C26H12F6P2S4 in P-1 was studied in r2SCAN+D3(BJ) (remark: doubtful), where its CBM effective mass equals 3.71 m₀.
Ni3Sb2 in Ibam ((001) in-plane biaxial strain of +1%) was studied in r2SCAN, where its lattice parameter a equals 6.188 Å, its lattice parameter b equals 10.50 Å, its lattice parameter c equals 4.896 Å, its ρ equals 8.759 g/cc, its mean NN distance equals 2.501 Å and its min. Ni–1NN distance equals 2.448 Å.
Within PBEsol, MnPd8 in I4/mmm ((110) in-plane biaxial strain of -1.5%) is found to have a volume per atom of 14.3 Å3/atom.
SnMoS2Se2 in Pm was studied in HSE06, where its N(E) within ~0.2 eV of EF equals 0.169 states/eV per atom.
Au4Ag in I4/m was studied in r2SCAN, where its lattice parameter a equals 6.528 Å, its lattice parameter c equals 4.108 Å, its ρ equals 16.99 g/cc and its mean NN distance equals 2.908 Å.
ZrIn3 in I4/mmm was studied in PBEsol, where its elastic stiffness coefficient c13 equals 46.70 GPa, its elastic stiffness coefficient c33 equals 153.0 GPa, its elastic stiffness coefficient c44 equals 54.77 GPa, its Poisson's ratio from the Hill-averaged bulk and shear moduli equals 0.240, its polycrystalline longitudinal sound velocity equals 4.411 km s⁻¹ and its isotropic aggregate VS equals 2.578 km s⁻¹.
Within rev-vdW-DF2, CuAl2Se4 in R-3m is found to have a formation energy of -0.61 eV/atom.
C2H6N10O2 in P-1 (at p = 3 GPa) was studied in r2SCAN+D3(BJ), where its volume per atom equals 7.8 Å3/atom. Measurements on C2H6N10O2 (P-1) at ambient pressure find a volume of 8.77 Å³/atom (298 K, diffraction).
Within r2SCAN, Mg4SiGeO8 in F-43m (-0.75% biaxial strain in the (001) plane) is found to have a volume per atom of 9.6 Å3/atom.
Within PBEsol, InPd2SnBi in C2/m is found to have a formation energy of -0.37 eV/atom.
Within PBEsol, Mn7Co in R-3m is found to have a minimum optical phonon frequency ω_min at the Γ point (imaginary modes negative) of 139.9 1/cm.
Hg5ZnS2Te4 in P3m1 (+1% [1-100] uniaxial strain) was studied in PBEsol, where its volume per atom equals 30.4 Å3/atom.
Fe3Ir5 in P2/m was studied in LDA, where its N(E) within ~0.4 eV of EF equals 1.068 states/eV per atom and its largest atomic spin magnetic moment equals 2.047 μB.
CrTi2HfC2N2 in Cm (ordered Cm structure with 29% unlike-atom pairs) was studied in PBEsol, where its volume per atom equals 9.9 Å3/atom.
Within r2SCAN, VSiP in P4/nmm is found to have a bulk modulus of 173 GPa.
Within PBEsol, CrAg3Te4 in Ima2 is found to have a N(E) within ~0.4 eV of EF of 0.568 states/eV per atom, a spin polarisation near the Fermi level of 33.01 %, a largest atomic spin magnetic moment of 2.723 μB and a configurational energy (P-43m ordering taken as zero) of 9.052 meV per atom.
TiCo2Sn in P4/mmm ((001) in-plane biaxial strain of -1%) was studied in PBEsol, where its minimum optical phonon frequency ω_min at the Γ point (imaginary modes negative) equals 140.2 1/cm.
Li2MgSnTe4 in I-4 was studied in LDA, where its volume per atom equals 31.4 Å3/atom.
bcc Co was studied in PBEsol, where its volume per atom equals 10.6 Å3/atom. Experimentally, Co (Fm-3m) has a volume of 11.17 Å³/atom (diffraction).
Within HISS, α-O (-1% [010] uniaxial strain) (remark: doubtful: a reported test of magnetic order or of stability may not show what is said of it) is found to have a total magnetic moment per atom of 1.00 μB per atom.
Within r2SCAN, HfMn3Li8 in P3m1 (on the lattice of HfMn3Zn8) is found to have a mean NN distance of 2.585 Å and an avg. 1NN shell distance (Li site) of 2.695 Å.
Ag3PO4 in P-43n was studied in HSE06, where its calculated VBM–CBM gap equals 1.80 eV.
Within HSE06+D3, YOI in R-3m is found to have a ρ of 5.425 g/cc, a mean NN distance of 2.533 Å, a lattice parameter a of 3.890 Å, a lattice parameter c of 32.48 Å and an average of the 3 shortest interatomic distances from the I site of 3.121 Å.
InYPd5AsP in P4mm was studied in r2SCAN-L, where its N(E) within ~0.2 eV of EF equals 0.416 states/eV per atom.
C6H6BrN in P2_1/m (at p = 6 GPa) was studied in rVV10, where its calculated VBM–CBM gap equals 3.27 eV.
Within B1WC, ordered GeSe0.25Te0.75 in Cm (under +1.8% shear between [010] and [001]) is found to have a calculated VBM–CBM gap of 0.84 eV.
RbAuSe in Cmcm was studied in r2SCAN, where its calculated VBM–CBM gap equals 2.14 eV.
Within PBEsol, ordered Ga0.8Al0.2P0.4As0.6 in Imm2 (remark: doubtful) is found to have an orientationally averaged electronic relative permittivity εr,∞ of 11.90 and a long-wavelength refractive index n∞ averaged over polarisation directions of 3.449.
Rh2Pt3Cu2 in R3m was studied in r2SCAN, where its calculated VBM–CBM gap equals 0.00 eV.
Ba2Mn2O5 in P4/mmm was studied in r2SCAN (remark: not the ground state), where its ρ equals 6.083 g/cc, its mean NN distance equals 2.142 Å, its lattice parameter a equals 3.934 Å, its lattice parameter c equals 8.193 Å and its average of the 5 shortest interatomic distances from the Mn site equals 1.976 Å.
Within LAK, B4BiAsSb2 in Amm2 is found to have a calculated VBM–CBM gap of 0.89 eV.
ordered PbMg0.5Zn0.5S2 in Pm was studied in PET-MAD-S 1.6 (machine-learned potential), where its minimum optical phonon frequency ω_min at the Γ point (imaginary modes negative) equals 30.53 1/cm.